Calculated properties

Crystal & Space group & Theory & Remark & Result & observed \\
\hline
Mo$_2$La$_2$O$_9$ & P1 & r2SCAN & without LO-TO splitting & top zone-centre optical mode 953 cm⁻¹ & - \\
Al$_8$As$_7$N & F$\bar{4}$3m & HSE06 & - & theoretical band gap including spin-orbit coupling 0.27 eV & - \\
Mn$_3$LiO$_6$(001) surface & I4$_1$/amd & r2SCAN & - & ionisation energy 6.09 eV & - \\
OsNi$_{31}$Mo$_{16}$ & Fmm2 & r2SCAN & - & ΔE$_f$ -0.03 eV per atom & - \\
Mo$_2$NbO$_6$ & P4$_2$nm & r2SCAN+U+rVV10 & - & net magnetization 0.00 μB/atom & - \\
Lu$_3$SbO$_7$ & Cmcm & r2SCAN+rVV10 & - & volume 12.5 A^3/atom & - \\
GaRu$_2$Y$_2$ & Immm & r2SCAN & - & ΔE$_f$ -0.50 eV per atom & - \\
anatase-type ZrO$_2$ & I4$_1$/amd & r2SCAN & - & volume 14.4 A^3/atom & ZrO2 (P21/c): volume = 11.74 Å³/atom (diffraction) \\